{"compound": "CdSnBr6", "system": "sheet", "method": "DFT-HSE06", "calculated band gap [eV]": 3.06}
{"compound": "monoclinic As2Bi2Nb3Ta", "space_group": "Cm", "system": "-3% (010) biaxial strain", "method": "revPBE", "calculated band gap [eV]": 0.00}
{"compound": "HfZr3O8", "space_group": "I-42m", "method": "DFT-PBEsol", "calculated band gap [eV]": 4.11}
{"compound": "monoclinic C3Si2Sn", "space_group": "Cm", "system": "keeping the GeSi2C3 lattice", "method": "DFT-PBEsol", "calculated band gap [eV]": 0.00}
{"compound": "trigonal CdMg2O3", "space_group": "P3m1", "method": "PBE0@PBE", "calculated band gap [eV]": 3.11}
{"compound": "rock salt IRb", "space_group": "Fm-3m", "system": "pressure: 1 GPa", "method": "PBEsol+SOC", "calculated band gap [eV]": 3.53, "experiment": "IRb (rocksalt, Fm-3m) at ambient pressure: band gap 6.1 eV"}
{"compound": "demicheleite-(Cl) (BiClS)", "space_group": "Pnma", "method": "PBE0@PBE", "calculated band gap [eV]": 3.08, "experiment": "band gap 1.89 eV (SbSI type)"}
{"compound": "hexagonal AuBaBi", "space_group": "P63/mmc", "system": "pressure: 1 GPa", "method": "B3LYP", "calculated band gap [eV]": 0.00}
{"compound": "rhombohedral CNTaV", "space_group": "R3m", "method": "LAK", "calculated band gap [eV]": 0.00}
{"compound": "spinel CdGa2O4", "space_group": "Fd-3m", "system": "+1% biaxial strain in the (001) plane", "method": "DFT-r2SCAN", "calculated band gap [eV]": 2.33, "experiment": "unstrained CdGa2O4 (Fd-3m): band gap 3.5 eV (powder, diffuse reflectance)"}
{"compound": "rhombohedral Ag3AsSe3", "space_group": "R3c", "system": "(0001) biaxial strain, ε∥ = +2.25%, ε⊥ = 0", "method": "mBJ", "calculated band gap [eV]": 1.12}
{"compound": "orthorhombic AsIPbSr", "space_group": "Pmm2", "method": "GLLB-SC", "calculated band gap [eV]": 1.00}
{"compound": "VW2MoSi8", "space_group": "P2/m", "system": "+1% biaxial strain in the (010) plane", "method": "DFT-PBE", "calculated band gap [eV]": 0.00}
{"compound": "monoclinic ordered In0.5Al1.5S3", "space_group": "Cm", "method": "mBJ", "calculated band gap [eV]": 2.40}
{"compound": "InGaNSb", "space_group": "R3m", "system": "+1.6% biaxial strain in the (10-10) plane", "method": "DFT-PBE", "calculated band gap [eV]": 0.00}
{"compound": "tetragonal MoVZn6", "space_group": "P4/mmm", "system": "(100) biaxial strain, ε∥ = +2.4%, ε⊥ = 0", "method": "PW91", "calculated band gap [eV]": 0.00}
{"compound": "Mg2Cd3Hg3Te8", "space_group": "P222", "method": "DFT-PBE", "calculated band gap [eV]": 0.39}
{"compound": "TiTaSiGe", "space_group": "Pmmm", "system": "+0.75% biaxial strain in the (001) plane", "method": "DFT (LDA)", "calculated band gap [eV]": 0.00}
{"compound": "orthorhombic Cl2CsIn", "space_group": "Cmcm", "method": "DFT-PBEsol", "calculated band gap [eV]": 1.42}
{"compound": "monoclinic CGeN2O", "space_group": "P21", "method": "HSE06@PBE", "calculated band gap [eV]": 5.41}
{"compound": "La2Au4CdGe", "space_group": "R-3m", "system": "+2.4% biaxial strain in the (10-10) plane", "method": "DFT-PBEsol", "calculated band gap [eV]": 0.00}
{"compound": "ScGa2AlO6", "space_group": "R3", "method": "DFT (LDA)", "calculated band gap [eV]": 3.77}
{"compound": "hexagonal MoS2Se2W", "space_group": "P-6m2", "system": "-1.5% (0001) biaxial strain", "method": "DFT-PBE", "calculated band gap [eV]": 0.79, "experiment": "MoS2Se2W (alloy, P63/mmc): optical gap 1.74 eV (nanostructure, UV-Vis absorbance)"}
{"compound": "monoclinic Ag2CO3", "system": "+1.5% (100) biaxial strain", "method": "vdW-DF-C09", "calculated band gap [eV]": 0.48, "experiment": "unstrained Ag2CO3 (monoclinic, P21/m): band gap 2.5 eV"}